Computed values

ZrTi (P-6m2), 3 + 3 superlattice
functional: DFT-r2SCAN
volume: 20.4 Å³ per atom

CrB-type calcium monosilicide (Cmcm, orthorhombic), ε = -3% along [100], all other strain components zero
functional: DFT-r2SCAN
resistivity at 300 K: 29.5 μΩ cm
expt.: unstrained CaSi (CrB type, Cmcm): resistivity 61.8 μΩ cm (300 K, four-point van der Pauw)

BaPtAu4 (Cmmm), at 4 GPa
functional: optB88-vdW
density of states within about 0.2 eV of the Fermi level: 0.291 states/eV per atom

YGa$_4$AlN$_6$ (yttrium gallium aluminum nitride) (P3m1, trigonal)
functional: WC
volume: 12.5 Å³ per atom

Sc$_2$Ge$_2$Se$_7$ (C2/m, monoclinic)
functional: DFT-r2SCAN
formation energy: -0.83 eV per atom

ordered InGa$_{0.5}$Al$_{0.5}$O$_3$ (P-6m2, hexagonal), P = 5 GPa
functional: DFT-PBEsol
calculated band gap: 1.97 eV

Fe-Ni compound FeNi$_4$ (I4/m, tetragonal)
functional: HISS
remark: doubtful: it relaxed to a cell whose proportions differ from the given one's by over 8%
net magnetic moment: 1.28 μB per atom
expt.: Fe0.2Ni0.8 (alloy, Fm-3m): saturation moment per atom 1.06 μB (magnetization below 5 K)

RbScO$_2$ (rubidium scandium oxide) (P6$_3$/mmc, hexagonal), ε_[1-100] = +2%, uniaxial
functional: PET-OMAD-S (machine-learned potential)
lowest optical phonon at the zone centre (negative if imaginary): 66.47 cm⁻¹

Zr4W (I4/m)
functional: DFT-HSE06
volume: 21.8 Å³ per atom

Ni2B (I4/mcm)
functional: CHGNet 0.3.0 (machine-learned potential)
lowest optical phonon at the zone centre (negative if imaginary): -280.7 cm⁻¹

NbVN$_2$ (niobium vanadium nitride) (Pmm2, orthorhombic), 1:1 superlattice
functional: rev-vdW-DF2
formation energy: -1.36 eV per atom

Co-Ni-Pt compound Co$_5$NiPt$_3$ (P31m, trigonal)
functional: EAM (force field)
bulk modulus: 191 GPa

HgBaSbH (P4/nmm, tetragonal)
functional: PET-MAD-S 1.6 (machine-learned potential)
bulk modulus: 33 GPa

MoO3 (P63), -1.2% biaxial strain in the (10-10) plane
functional: DFT-r2SCAN
volume: 12.0 Å³ per atom
expt.: unstrained MoO3 (Pnma): volume 12.69 Å³/atom (diffraction)

Sr$_2$NiZnN (strontium nickel zinc nitride) (P4/mmm, tetragonal)
functional: DFT (LDA)
density of states within about 0.2 eV of the Fermi level: 0.656 states/eV per atom

NbVSi (niobium vanadium silicide) (P4/nmm, tetragonal)
functional: DFT-PBEsol
resistivity times mean free path, ρλ (along c): 13.15 10⁻¹⁶ Ω m²